{"compound": "monoclinic Ni4PdCoFe2", "space_group": "C2/m", "system": "+1.5% uniaxial deformation along [010]", "method": "DFT-PBE", "unit-cell parameter a [angstrom]": 7.092, "b lattice parameter [angstrom]": 7.301, "c lattice constant [angstrom]": 5.083, "density [g cm⁻³]": 9.001, "nearest-neighbor distance averaged over all atoms [angstrom]": 2.542, "smallest first-neighbour distance of palladium [angstrom]": 2.542}
{"compound": "FeAsS", "space_group": "P21/c", "system": "-2.25% biaxial strain in the (001) plane", "method": "DFT-PBEsol", "unit-cell parameter a [angstrom]": 5.528, "b lattice parameter [angstrom]": 5.461, "c lattice constant [angstrom]": 5.701, "density [g cm⁻³]": 6.751, "nearest-neighbor distance averaged over all atoms [angstrom]": 2.185, "smallest first-neighbour distance of arsenic [angstrom]": 2.295, "measured": "FeAsS (P21/c): a = 5.761, b = 5.684, c = 5.767 Å (single crystal, 298 K, single-crystal X-ray diffraction, on the paper's own axes); unstrained FeAsS (arsenopyrite, P21/c): density 6.162 g/cm³ (X-ray density)"}
{"compound": "orthorhombic WHfO4", "space_group": "Pmn21", "system": "+2.4% (001) biaxial strain", "method": "DFT-PBE", "unit-cell parameter a [angstrom]": 3.108, "b lattice parameter [angstrom]": 10.05, "c lattice constant [angstrom]": 4.753, "density [g cm⁻³]": 9.533, "nearest-neighbor distance averaged over all atoms [angstrom]": 2.032, "smallest first-neighbour distance of hafnium [angstrom]": 2.067}
{"compound": "hexagonal NbLiNCl", "space_group": "P-6m2", "method": "DFT-PBEsol", "unit-cell parameter a [angstrom]": 3.033, "c lattice constant [angstrom]": 13.17, "density [g cm⁻³]": 4.728, "nearest-neighbor distance averaged over all atoms [angstrom]": 2.297, "smallest first-neighbour distance of niobium [angstrom]": 2.166, "longest Nb bond length in the first coordination shell [angstrom]": 2.556}
{"compound": "tetragonal IrMoO6", "space_group": "P4/mmm", "system": "under an applied pressure of 10 GPa", "method": "DFT-PBE", "unit-cell parameter a [angstrom]": 3.738, "c lattice constant [angstrom]": 7.488, "density [g cm⁻³]": 6.096, "nearest-neighbor distance averaged over all atoms [angstrom]": 1.866, "smallest first-neighbour distance of molybdenum [angstrom]": 1.861, "longest Mo bond length in the first coordination shell [angstrom]": 1.869}
{"compound": "trigonal MgPbLi2P2O8", "space_group": "P-3", "system": "-1.6% uniaxial deformation along [11-20]", "method": "DFT-PBE", "unit-cell parameter a [angstrom]": 5.058, "c lattice constant [angstrom]": 7.094, "density [g cm⁻³]": 4.650, "nearest-neighbor distance averaged over all atoms [angstrom]": 1.741, "smallest first-neighbour distance of magnesium [angstrom]": 2.099, "longest Mg bond length in the first coordination shell [angstrom]": 2.134}
{"compound": "monoclinic Al2In2N3As", "space_group": "Cm", "method": "DFT-PBEsol", "unit-cell parameter a [angstrom]": 11.29, "b lattice parameter [angstrom]": 3.520, "c lattice constant [angstrom]": 6.218, "density [g cm⁻³]": 5.440, "nearest-neighbor distance averaged over all atoms [angstrom]": 2.027, "∠(a, c) of the conventional cell [degrees]": 98.14}
{"compound": "orthorhombic TaVSi2", "space_group": "Pmmm", "system": "under an applied pressure of 5 GPa", "method": "DFT (LDA)", "unit-cell parameter a [angstrom]": 3.326, "b lattice parameter [angstrom]": 3.750, "c lattice constant [angstrom]": 4.331, "density [g cm⁻³]": 8.853, "nearest-neighbor distance averaged over all atoms [angstrom]": 2.506, "smallest first-neighbour distance of vanadium [angstrom]": 2.506}
{"compound": "hexagonal La2BeSb2Te", "space_group": "P-6m2", "system": "under an applied pressure of 3 GPa", "method": "DFT (r2SCAN)", "unit-cell parameter a [angstrom]": 4.625, "c lattice constant [angstrom]": 11.74, "density [g cm⁻³]": 5.025, "nearest-neighbor distance averaged over all atoms [angstrom]": 2.707, "smallest first-neighbour distance of tellurium [angstrom]": 3.394, "longest Te bond length in the first coordination shell [angstrom]": 3.394}
{"compound": "Ti2SiGe", "space_group": "Pmmm", "system": "+1% biaxial strain in the (001) plane", "method": "DFT-PBE", "unit-cell parameter a [angstrom]": 3.702, "b lattice parameter [angstrom]": 3.829, "c lattice constant [angstrom]": 4.388, "density [g cm⁻³]": 5.243, "nearest-neighbor distance averaged over all atoms [angstrom]": 2.663, "smallest first-neighbour distance of titanium [angstrom]": 2.663}
{"compound": "tetragonal Si5C3Ge2", "space_group": "I-4m2", "system": "+3.6% uniaxial deformation along [001]", "method": "DFT-PBEsol", "unit-cell parameter a [angstrom]": 3.267, "c lattice constant [angstrom]": 26.06, "density [g cm⁻³]": 3.842, "nearest-neighbor distance averaged over all atoms [angstrom]": 2.017, "smallest first-neighbour distance of carbon [angstrom]": 1.925, "longest C bond length in the first coordination shell [angstrom]": 1.950}
{"compound": "monoclinic NiCoI4", "space_group": "C2/m", "system": "+1% (100) biaxial strain", "method": "rev-vdW-DF2", "unit-cell parameter a [angstrom]": 12.94, "b lattice parameter [angstrom]": 3.916, "c lattice constant [angstrom]": 6.762, "density [g cm⁻³]": 6.162, "nearest-neighbor distance averaged over all atoms [angstrom]": 2.670, "smallest first-neighbour distance of cobalt [angstrom]": 2.647}
{"compound": "cubic ZnS", "system": "+2% (111) biaxial strain", "method": "DFT-PBE", "unit-cell parameter a [angstrom]": 5.497, "density [g cm⁻³]": 3.898, "nearest-neighbor distance averaged over all atoms [angstrom]": 2.362, "smallest first-neighbour distance of sulfur [angstrom]": 2.362, "longest S bond length in the first coordination shell [angstrom]": 2.387, "measured": "unstrained ZnS (sphalerite, F-43m): a = 5.409 Å (298 K); unstrained ZnS (α, cubic, F-43m): density 4.09 g/cm³ (293 K)"}
{"compound": "monoclinic Mn4PrCaO7", "space_group": "C2", "method": "PBE+U", "unit-cell parameter a [angstrom]": 9.042, "b lattice parameter [angstrom]": 9.185, "c lattice constant [angstrom]": 6.378, "∠(a, c) of the conventional cell [degrees]": 134.5}
{"compound": "orthorhombic PdIrSi2", "space_group": "Pmn21", "system": "+1.5% (001) biaxial strain", "method": "DFT (r2SCAN)", "unit-cell parameter a [angstrom]": 3.562, "b lattice parameter [angstrom]": 5.530, "c lattice constant [angstrom]": 5.993, "density [g cm⁻³]": 9.982, "nearest-neighbor distance averaged over all atoms [angstrom]": 2.402, "smallest first-neighbour distance of iridium [angstrom]": 2.414}
{"compound": "Li4Mn3CoO8", "space_group": "P2", "method": "PBE+U", "unit-cell parameter a [angstrom]": 5.291, "b lattice parameter [angstrom]": 5.695, "c lattice constant [angstrom]": 5.308, "∠(a, c) of the conventional cell [degrees]": 113.7}